DFT results

formula  space group  system  method  remark  calculated energy band gap [eV]  experimental value
rhombohedral ordered Mg$_{0.2}$Cd$_{0.8}$S  R3m  -  HSE06  -  2.4  -
monoclinic Li$_2$CaCd$_2$Te$_4$ (lithium calcium cadmium telluride)  C2/m  -  GW (G0W0@r2SCAN)  -  2.4  -
tetragonal YSc$_2$InN$_4$ (yttrium scandium indium nitride)  P4/mmm  (001)-plane biaxial strain: +2%  HSE06  -  1.0  -
orthorhombic ordered In$_{0.2}$Al$_{0.8}$Sb  Imm2  (001)-plane biaxial strain: -1.5%  HSE06  -  1.5  -
Ta5MoCN5  #156  -  r2SCAN  -  0.0  -
monoclinic ordered BaMg$_{0.5}$Cd$_{0.5}$ZnSe$_3$  C2/m  -  r2SCAN  -  2.4  -
orthorhombic beryllium silicon nitride  -  under 10 GPa pressure  DD-PBE0  -  7.1  -
orthorhombic Al$_3$PAs$_2$  Pmm2  lattice parameters set to Ga$_3$PAs$_2$ values  r2SCAN+D3(BJ)  -  1.6  -
rock-salt zirconium mononitride  Fm-3m  sheared by +6.75% between the [001] and [110] axes  PBEsol  -  0.0  unstrained ZrN (NaCl type, Fm-3m): band gap 0 eV (a metal, no gap)
hexagonal TaTiCN  P-6m2  lattice parameters set to TaWCN values  PBEsol  -  0.0  -
orthorhombic cadmium(II) oxide  Cmc2$_1$  -  PBEsol  -  0.0  CdO (Fm-3m): band gap 0.8 eV
triclinic LiAgGa$_2$Se$_3$Te  P1  lattice parameters set to LiAgAl$_2$Se$_3$Te values  HSE06  -  2.2  -
trigonal NaLi$_2$LaSb$_2$ (sodium lithium lanthanum antimonide)  P-3m1  -  HSE06  -  0.6  -
h-boron nitride  -  sheared by +3.6% between the [11-20] and [0001] axes  GW (G0W0@r2SCAN)  doubtful: the step to a band edge, which was taken from another method's bands, may not hold here  6.0  unstrained BN (hexagonal (α-BN), P63/mmc): band gap 6.0 eV (approximate)
TiTa2Al2  P4/mbm  -  PBEsol  -  0.0  -
rhombohedral BiSb$_3$Te$_6$  R3m  -  TASK  -  0.6  BiSb3Te6 (alloy, R-3m): band gap 0.17 eV (FTIR absorption edge)